r2SCAN run on CsRh2PbBi (P4/nmm) finished: atomic volume = 29.6 Å³ per atom
r2SCAN run on RbSb4F13 (I-4) finished: atomic volume = 16.8 Å³ per atom; vs experiment: RbSb4F13 (I4/m): volume = 16.92 Å³/atom (diffraction)
r2SCAN run on BaPbSi2O6 (Cmcm, #63) finished: atomic volume = 15.7 Å³ per atom; vs experiment: volume = 15.51 Å³/atom (296 K, diffraction)
r2SCAN+rVV10 run on Hg3Ga2S2Br4 (Pnnm) finished: atomic volume = 28.1 Å³ per atom
r2SCAN+rVV10 run on Hf2NBr2 (P-3m1, #164) finished: atomic volume = 19.0 Å³ per atom
PBEsol run on BaPt2P2 (I4/mmm, #139) finished: atomic volume = 20.4 Å³ per atom
r2SCAN run on CsBS2 (I4/mcm, #140) finished: atomic volume = 33.5 Å³ per atom
r2SCAN run on La3Y2C (P6_3/mmc, #194) finished: atomic volume = 30.3 Å³ per atom
r2SCAN run on LuAgS2 (R3m) finished: atomic volume = 22.6 Å³ per atom
r2SCAN run on PbHfO3 (Pbam, #55) finished: atomic volume = 14.1 Å³ per atom; vs experiment: volume = 14.12 Å³/atom (diffraction)
r2SCAN run on delta-Tb2Si2O7 (Pnma, #62) finished: atomic volume = 12.9 Å³ per atom; vs experiment: Tb2Si2O7 (P-1): volume = 12.14 Å³/atom (diffraction)
r2SCAN run on CaPtSi (P2_1/c, #14) finished: atomic volume = 19.9 Å³ per atom